Calculated properties

Within r2SCAN, Co [Fm-3m, cubic] is found to have an elastic constant C12 of 173.8 GPa, an elastic constant C44 of 163.0 GPa, a largest single-site spin moment (m_max) of 1.875 μ_B, a Poisson's ratio from the Hill-averaged bulk and shear moduli of 0.285, a longitudinal sound velocity vl (polycrystalline) of 6.225 km s⁻¹ and a speed of sound (shear waves, polycrystal) of 3.411 km s⁻¹. Experiment gives it a C12 of 160 GPa (298 K), a C44 of 92 GPa (298 K) and a Poisson's ratio of 0.337 (β (fcc), 298 K). Experiment gives Co (P63/mmc) a longitudinal speed of sound of 5.73 km/s (polycrystal). Experiment gives Co (cubic close-packed (fcc), nanocrystalline, Fm-3m) an ordered moment of 1.8 μB (film, 21.6 nm, for Co, 300 K, SQUID magnetometry). Experiment gives Co (hcp, P63/mmc) a transverse speed of sound of 3037 m/s (polycrystal).

fcc Ni was studied in PBEsol, where its elastic constant C12 equals 185.7 GPa, its elastic constant C44 equals 153.0 GPa, its largest single-site spin moment (m_max) equals 0.708 μ_B, its Poisson's ratio from the Hill-averaged bulk and shear moduli equals 0.293, its longitudinal sound velocity vl (polycrystalline) equals 6.373 km s⁻¹ and its speed of sound (shear waves, polycrystal) equals 3.449 km s⁻¹. In experiments on it, the C12 is 147.3 GPa (single crystal, 293 K, adiabatic), the C44 is 118.5 GPa (298 K), the ordered moment is 0.62 μB (for Ni, neutron scattering), the Poisson's ratio is 0.31 (fcc, 298 K), the longitudinal speed of sound is 5608 m/s (293 K, unmagnetized, soft) and the transverse speed of sound is 3 km/s (approximate).

alpha-Fe (relaxed from bcc) was studied in PBEsol, where its elastic constant C12 equals 177.5 GPa, its elastic constant C44 equals 131.6 GPa and its largest single-site spin moment (m_max) equals 2.135 μ_B. Measurements on Fe (Im-3m) find a C12 of 141 GPa (α, single crystal), a C44 of 112 GPa (α, single crystal, 293 K, ultrasonic) and an ordered moment of 2.22 μB (bcc, for Fe, polarised neutron diffraction).